Compound & Space group & System & Functional & Remark & Result & experiment \\
\hline
Fe3CoB4 & Cm & - & PET-OMat-S (machine-learned potential) & doubtful: the cell and its end members may not have kept one structure & alloy formation enthalpy from the Cmcm parent compounds FeB and CoB 14.87 meV atom⁻¹ & - \\
TaTi$_2$ & - & thin film exposing the (10-11) face, roughly 9 Å in thickness, outermost Ti sites occupied by Zr & r2SCAN meta-GGA & - & work function φ 4.2 eV & - \\
cubic zirconium vanadate & Pa-3, #205 & - & HSE06 hybrid DFT & - & theoretical maximum gap around the Fermi energy 4.050 eV; theoretical energy gap between occupied and unoccupied states 4.050 eV & optical gap 2.05 eV (ceramic, 298 K, UV-vis absorption) \\
PtRhMo & I4mm, #107 & (110) slab, 9.7-Å-thick slab & r2SCAN meta-GGA & - & mean nearest-neighbor separation 2.626 Å; slab thickness between the outermost nuclei 7.706 Å; closest atom–atom distance 2.537 Å & - \\
copper aluminum ditelluride & I-42d, #122 & $\mathrm{Ge_{Te}}$, site fraction 1/16 & HSE06 hybrid DFT & - & theoretical maximum gap around the Fermi energy 1.447 eV; theoretical energy gap between occupied and unoccupied states 0.095 eV & undoped CuAlTe2 (chalcopyrite, I-42d): band gap 2.06 eV (300 K) \\
Rh$_3$RuCa$_2$Si$_4$ & P-4m2, #115 & $\mathrm{Vac_{Ca}}^{0}$, 30 atoms per supercell, pure elements as reference & HSE06 hybrid DFT & doubtful: it includes the strain energy of another functional's geometry & E$_f$ 3.8 eV & - \\
Cu$_4$ScLa & P6/mmm, #191 & (10-10) slab, 3.7-Å-thick slab & r²SCAN+rVV10 & - & work function φ 4.3 eV & - \\
Ni4SnGeS8 & F-43m & - & PET-OMat-S (machine-learned potential) & - & bulk modulus B 80 GPa & - \\
hafnon (hafnium silicate) & - & $\mathrm{Re_{Si}}$, 12.5% Re substitution & r2SCAN meta-GGA & - & total spin magnetic moment of the cell 3 Bohr magnetons; max. atomic spin moment m$_s$ 1.361 Bohr magnetons & - \\
PdLa$_2$As$_2$ & P6$_3$/mmc, #194 & - & GGA-PBEsol & - & near-Fermi-level density of states (DOS, window half-width ≈ 0.4 eV) 0.265 states/eV per atom & - \\
Ru$_3$V$_2$ & I4/mmm, #139 & - & r²SCAN+rVV10 & - & near-Fermi-level density of states (DOS, window half-width ≈ 0.4 eV) 0.801 states/eV per atom & - \\
Fe$_2$MnGe & I4/mmm, #139 & - & GGA-PBEsol & - & net magnetic moment μ 0.8 μB/atom & Fe2MnGe (hexagonal DO19, P63/mmc): saturation moment per atom 1.255 μB (5 K, vibrating sample magnetometry) \\